S$_{5}$Sn$_{6}$ (C2/m), (010) facet by r²SCAN+rVV10 => γ$_{surf}$ 0.31 J m-2
LaOPZn (P4/nmm), start: r²SCAN, carriers: electrons by G0W0@r²SCAN => G0W0 electron effective mass along the lightest direction 0.19 m_e, largest principal electron effective mass (G₀W₀) 0.97 m_e, assured DOS mass m$_{d}$* for electrons from G₀W₀ 0.31 m_e, G0W0 Fermi surface complexity factor for electrons 1.4, assured Fermi surface complexity factor for electrons from G0W0 1.4
Li$_{2}$O$_{3}$Ru (C2/m), (001) facet by r2SCAN meta-GGA => WF 2.27 eV
NTa$_{3}$Zn$_{2}$ (P4$_{1}$32) by r2SCAN meta-GGA => average volume per atom 14.0 A^3/atom
C$_{4}$MoTa$_{4}$ (I4/m) by r²SCAN+rVV10 => plasma frequency along the a axis 4.26 eV, b-axis plasma frequency 4.26 eV, ω$_{p}$ (E ∥ c) 3.32 eV, largest plasma energy ħω_p along any direction 4.26 eV
β-Lu$_{2}$O$_{7}$Si$_{2}$ by r²SCANh => calculated direct band gap 6.24 eV, calculated band gap with SOC 6.22 eV, density 6.26 g/cc, signed distance to the hull of all other phases (positive above) -22 meV per atom; vs expt.: optical gap = 7.15 eV (10 K, exciton peak in synchrotron VUV luminescence excitation), density = 6.23 g/cm³ (thortveitite type, monoclinic)
MgTi3Co4 (R-3m) by r2SCAN meta-GGA => calculated electronic band gap 0.00 eV
Ba$_{3}$In$_{2}$P$_{4}$ (C2/c) by r²SCAN+rVV10 => average volume per atom 29.9 A^3/atom
N$_{3}$TaZn$_{2}$ (Cmc2$_{1}$) by HSE06 hybrid DFT => κ$_{lat}$ (a axis, 300 K, HSE06 BTE) 20.49 W/mK, κ$_{ph}$,b (300 K, HSE06 BTE) 21.16 W/mK, HSE06 κ$_{ph}$(300 K) along the crystallographic c axis from the Peierls–Boltzmann equation 24.06 W/mK, phonon mean free path at 50% cumulative lattice thermal conductivity at 300 K (BTE, HSE06) 115.8 nm, isotropic average of κ$_{l}$ at 300 K in the absence of isotopic disorder (HSE06 Boltzmann transport calculation) 22.80 W/mK, relative contribution of four-phonon processes to the scattering of heat-carrying modes at 300 K, from the Boltzmann transport equation with HSE06 6.3 %
Bi3SbTe6 (P21/m) by r²SCAN+rVV10 => average volume per atom 35.7 A^3/atom
RbO3 (P21/c) by HSE06 hybrid DFT => calculated direct band gap 3.32 eV, calculated band gap with SOC 3.27 eV
rhombohedral Sb$_{2}$Te$_{3}$ by phonons at Γ and the response to a field (r²SCAN+D4) => total (electronic + ionic) dielectric constant passed to AMSET 152.1, effective energy of the polar optical phonons 17 meV